According to DFT-r2SCAN, the (111) face of Sr₂Ge in Fm-3m (remark: on (111), C next to Sr, H to Ge and Sr) has a r2SCAN E_act for surface dissociation of CH₄ (gas-phase initial state) of 1.2 eV, an activation barrier Ea for CH₄(ads) dissociation calculated with the r2SCAN functional of 1.32 eV and a r²SCAN transition state energy for dissociative chemisorption of CH₄ of 1.20 eV.

At the DFT-PBEsol level, AgAu₃Sc₄O₈ in R-3m shows a net magnetic moment μ of 0.00 μB per atom.

Measurements on FeRh (Pm-3m) find a saturation moment per atom of 1.85 μB (CsCl-type, polycrystal, 52.0 at.% Rh; high-temperature ferromagnetic phase, extrapolated to 0 K, magnetization). At the DFT-r2SCAN level, B2 FeRh in Pm-3m shows a net magnetic moment μ of 2.21 μB per atom.

At the DFT-HSE06 level, RbBaZrNbO₆ in R-3m shows a calculated band gap of 3.77 eV.

At the DFT-r2SCAN level, Co₇NiGe₁₆ in Fm-3m shows a mass density of 7.70 g/cm³, an energy relative to competing phases of 53 meV/atom, an atomization energy per atom of 4.19 eV per atom and a DOS at the Fermi level of 0.34 per eV per atom.

At the DFT-HSE06 level, Cs₂Bi₄O₁₁ in C2/m shows a calculated minimum direct band gap of 1.72 eV.

According to DFT-r2SCAN, the (001) face of Hf₂Ta₆C₆N₃ in C2/m has a work function φ of 3.89 eV.

According to DFT-r2SCAN, RhCdSn in P4/nmm has a ΔHf of -0.30 eV per atom.

Measurements on Na2IrO3 (C2/m) find an ordered moment of 0.22 μB (single crystal, for Ir, single-crystal neutron diffraction). At the DFT-r2SCAN level, Na₂IrO₃ in C2/m (remark: the magnetic order is undecided) shows a maximum local magnetic moment of 0.45 μB, a saturation magnetization of 0.00 T, an absolute value of the spin polarization at EF of 0.00 % and a min(E_non-FM) − EFM of -1 meV per magnetic atom.

According to DFT-r2SCAN, NaHf₂NS₂ in P-3m1 has a mass density of 7.80 g/cm³, an energy relative to competing phases of 47 meV/atom, an atomization energy per atom of 5.82 eV per atom and a DOS at the Fermi level of 0.12 per eV per atom.

According to DFT-r2SCAN, CaNi9Rh3Ge2As5 in Pm has a mass density of 8.20 g/cm³, an energy relative to competing phases of 33 meV/atom, an atomization energy per atom of 4.55 eV per atom and a DOS at the Fermi level of 0.59 per eV per atom.

According to DFT-r2SCAN, NiOs₉Cu₆Zn₂H₂ in P3m1 has an average surface energy of the equilibrium crystal shape of 0.69 J/m2, a fraction of the Wulff shape covered by the predominant {hkl} family of 81 %, a flatness of the equilibrium crystal habit of 7.64, an elongation of the equilibrium crystal habit of 1, an equilibrium crystal shape (ECS) sphericity Ψ of 0.50 and an E_form (5 nm NP) of 0.176 eV per atom.